DFT results

Task: estimate the DFT-HSE06 result for InCoF₄ (P-43m).
Answer: calculated band gap 0.00 eV

Q: What does GLLB-SC give for chalcopyrite CuGaSe2 (I-42d) (+1% uniaxial strain along [001], other dimensions held)?
A: The calculated band gap is 1.00 eV.
In experiments on unstrained CuGaSe2 (chalcopyrite, I-42d), the band gap is 1.68 eV.

Q: What does HSE06@PBE give for Li4Br3Cl (Pm-3m) (+2.25% shear strain between [001] and [110])?
A: The calculated band gap is 6.25 eV.

Q: What does DFT-HSE06 give for cesium silver antimony iodide (P4/mmm) (at 6 GPa)?
A: The calculated band gap is 0.00 eV.

Task: estimate the GW (G₀W₀@PBE) result for Y₂SSe₂ (P-6m2) (+2% biaxial strain in the (0001) plane, other dimensions held).
Answer: calculated band gap 2.15 eV

Q: What does SCAN give for CuZn₂GaS₄ (I-42m) (+1.5% uniaxial strain along [001])?
A: The calculated band gap is 1.75 eV.

Q: What does DFT-PBEsol give for TaNbSi2C4 (P3m1) (P3m1 order with 20% unlike pairs)?
A: The calculated band gap is 0.00 eV.

Q: What does DFT-PBE give for 3R-CuRhO₂?
A: The calculated band gap is 0.71 eV.
In experiments on it, the band gap is 1.9 eV (3-layer polytype, powder, absorption edge in diffuse reflectance).

Task: estimate the HSEsol result for Ba3TiO5 (I4/mcm).
Answer: calculated band gap 4.08 eV

Task: estimate the revPBE result for SnPb₂S₃ (Immm) (+4.5% biaxial strain in the (001) plane).
Answer: calculated band gap 0.00 eV

Task: estimate the DFT-PBEsol result for ThDy (Pm-3m) (remark: not the ground state).
Answer: calculated band gap 0.00 eV

Task: estimate the HSE06@PBE result for In₄N₃Cl₃ (Cm) (+1% biaxial strain in the (001) plane) (remark: doubtful: the step to a band edge, which was taken from another method's bands, may not hold here).
Answer: calculated band gap 0.40 eV

Q: What does PBEsol+SOC give for a 2D form of ordered W₀.₅Mo₀.₅S₂ (+2.25% biaxial strain in its plane)?
A: The calculated band gap is 1.38 eV.

Task: estimate the optB88-vdW result for PtSeTe (P3m1) (P3m1 order with 100% unlike pairs).
Answer: calculated band gap 0.00 eV

Task: estimate the r2SCAN+D3(BJ) result for alpha-beryllium chloride (Ibam) (+1.5% uniaxial strain along [001]).
Answer: calculated band gap 7.09 eV

Q: What does rSCAN give for Al₄TeSeS₂ (P3m1)?
A: The calculated band gap is 1.01 eV.

Task: estimate the PBE+D3(BJ) result for Hf3Ta2S2Se8 (Cm) (+1% biaxial strain in the (010) plane).
Answer: calculated band gap 0.00 eV

Task: estimate the DFT-PBE result for HfTi2GeO8 (Imm2).
Answer: calculated band gap 1.49 eV

Q: What does vdW-DF2 give for cubic perovskite barium zirconate (+1.6% uniaxial strain along [111])?
A: The calculated band gap is 2.96 eV.
Experiment gives unstrained BaZrO3 (cubic perovskite, Pm-3m) a band gap of 5.33 eV.

Q: What does DFT-HSE06 give for YSc4AlN6 (Pm)?
A: The calculated band gap is 1.16 eV.

Task: estimate the DFT-HSE06 result for ordered Sn₀.₀₆₂₅Si₀.₂₅Ge₀.₆₈₇₅ (Pm) (-1% biaxial strain in the (010) plane).
Answer: calculated band gap 0.63 eV

Task: estimate the DFT-PBE result for Ir₂RuCuAl₈ (Cmmm).
Answer: calculated band gap 0.00 eV

Q: What does vdW-DF2 give for Ni4TiSiO8 (F-43m)?
A: The calculated band gap is 1.07 eV.

Task: estimate the DFT-r2SCAN result for Rb₂Li₂AsBr (R3m).
Answer: calculated band gap 0.54 eV

Task: estimate the SCAN result for HfMo₂Nb₂N₅ (I4mm).
Answer: calculated band gap 0.00 eV

Q: What does rev-vdW-DF2 give for AlB3N4 (Imm2) (at 3 GPa)?
A: The calculated band gap is 2.93 eV.

Task: estimate the DFT-PBEsol result for cesium thallium trichloride (Fm-3m) (-1% biaxial strain in the (001) plane).
Answer: calculated band gap 0.59 eV
Measurements on unstrained CsTlCl3 (perovskite) find an optical gap of 2.5 eV (approximate value).

Task: estimate the RPBE result for ordered Si₀.₅Ge₀.₅ (P3m1) (-0.5% uniaxial strain along [1-100]).
Answer: calculated band gap 0.48 eV
In experiments on Si0.5Ge0.5 (alloy, amorphous), the optical gap is 1.43 eV (film, hydrogenated a-Si,Ge:H, about 50 at.% Ge, magnetron sputtered, Tauc plot).

Task: estimate the PBE0@PBE result for Pb₂ZrSnO₆ (Amm2) (at 9 GPa).
Answer: calculated band gap 4.51 eV

Task: estimate the HSE06@PBE result for MgZnGe₂O₆ (R3) (+2.4% uniaxial strain along [11-20]).
Answer: calculated band gap 4.70 eV

Q: What does rSCAN give for ZrTi3O8 (P-4m2)?
A: The calculated band gap is 2.41 eV.

Task: estimate the LDA+U result for AsMn₂SbO₆ (R3m).
Answer: calculated band gap 0.00 eV